Computed values

Formula, Space group, Method, Remark, Calculated Eg [eV], experiment
triclinic Bi4Ru2O11, P-1, HSE06, -, 1.4, -
monoclinic CoMn3(PO4)4, Pm, HSE06, -, 2.2, -
Rb3LaCe2S6, C2/m, r²SCAN+rVV10, -, 0.8, -
rhombohedral Sr2YSbO6, R-3, HSE06, -, 5.7, -
trigonal Au4In3Sb3, P3m1, r2SCAN, -, 0.0, -
monoclinic K3TbCl6, P21/c, HSE06, 4f levels left out, 6.9, -
trigonal Na2PdC2, P-3m1, HSE06, -, 1.5, "smallest direct gap = 2.09 eV (powder, diffuse reflectance)"
cubic Tl2CuSnCl6, Fm-3m, r²SCAN+rVV10, -, 0.0, -
monoclinic AgIn, P21/m, r2SCAN, -, 0.0, -
RbLu(SO4)2, P2/c, HSE06, -, 8.0, -
AuIn, Pnma, HSE06, -, 0.0, "AuIn (phase not stated): band gap = 0 eV (a metal, no gap)"
Ti2Ni2Ir2GaAl, P-4m2, r2SCAN, -, 0.0, -